Formula & Space group & System & Functional & Mean atomic volume [A^3/atom] & experiment \\
\hline
Mo$_{3}$Al & Fm$\bar{3}$m & - & AM05 & 15.1 & - \\
SrNi2Ge2 & I4/mmm & +3% uniaxial strain along [001] & GGA-PBE & 18.5 & - \\
Y$_{2}$AgO$_{4}$ & I4/mmm & 8 GPa & GGA-PBEsol & 12.4 & - \\
TiV$_{2}$NbSi$_{8}$ & Pmm2 & - & PET-OMat-S (machine-learned potential) & 13.9 & - \\
CuPt-ordered InGaSb$_{2}$ & - & (0001) biaxial strain, ε = -1% & DFT-LDA & 30.3 & - \\
PbAl$_{2}$TiO$_{6}$ & I$\bar{4}$2m & 10 GPa & PET-OMat-S (machine-learned potential) & 9.9 & - \\
CsI & Fm-3m & - & GGA-PBEsol & 55.9 & CsI (Pm-3m): volume 47.62 Å³/atom (diffraction) \\
BeGeCTe & I2$_{1}$2$_{1}$2$_{1}$ & uniaxial [100] strain of -2.4% & GGA-PBEsol & 16.5 & - \\
PbTiO3 & P4mm & - & SevenNet-0+D3(BJ) (machine-learned potential) & 12.8 & volume 12.66 Å³/atom (90 K, diffraction) \\
CaCdO2 & P4/mmm & - & rSCAN & 13.4 & - \\
yttrium hexaboride & Pm$\bar{3}$m & (111) biaxial strain, ε = +0.75% & GGA-PBEsol & 9.7 & - \\
Hg$_{4}$STe$_{2}$Se & Pmm2 & - & RPBE & 34.0 & - \\